Calculated properties

GaBNAs (Pmc21), on the lattice of GaBNP; HSE12; theoretical E_gap: 1.1 eV
herzenbergite (SnS), under biaxial strain of +1.2% in the (010) plane; DFT-r2SCAN; lowest optical-branch frequency at the BZ center (negative for an imaginary mode): 36.26 cm⁻¹; Tr(κL)/3 at 300 K: 2.805 W m-1 K-1; lattice thermal conductivity (κxx + κyy + κzz)/3 at 300 K with one isotope per element: 2.888 W m-1 K-1; vs measured: unstrained SnS (Pnma): thermal conductivity 1.918 W/(m K) (polycrystal, 99% dense, 323 K, total conductivity from thermal diffusivity)
GeCu2O4 (Fddd), -1% biaxial strain in the (110) plane; DFT-r2SCAN (remark: without LO-TO splitting); highest-frequency Γ mode without LO–TO splitting: 782 cm⁻¹
lithium rhodium oxide Li3RhO4 (Cmmm); DFT-PBEsol (remark: not the ground state); longitudinal acoustic velocity (polycrystalline average): 6.281 km/s; polycrystalline transverse sound velocity: 3.578 km/s; θD^el: 575.4 K
Ga2Al2N3As (Cmm2); DFT-r2SCAN; enthalpy of formation: -0.7 eV/atom
K2RbYI6 (R3); DFT-PBEsol (remark: doubtful); reciprocal of the direction-averaged inverse hole effective mass: 1.020 m_0
Zr3Au6Fe2Co (C2/m); WC; DOS within ~0.4 eV of EF: 0.702 states/eV per atom
double perovskite NaBa2O6I; DFT-HSE06; atomic volume: 15 A^3/atom
calcium zinc bromide CaZnBr2 (R-3m); PET-OMat-S (machine-learned potential) (remark: without LO-TO splitting); highest-frequency Γ mode without LO–TO splitting: 224 cm⁻¹
ScGaAl2N4 (P3m1), +1% uniaxial strain along [0001]; DFT-r2SCAN; mean lateral strain ε_lat: -0.243 %
Hf3ZrCN3 (Pmm2); r2SCAN-L (remark: doubtful: the k-mesh, or the interpolation on it, may be too coarse); DOS within ~0.2 eV of EF: 0.294 states/eV per atom
In6PBi4Sb (P3m1); DFT-PBEsol (remark: without LO-TO splitting); highest-frequency Γ mode without LO–TO splitting: 284 cm⁻¹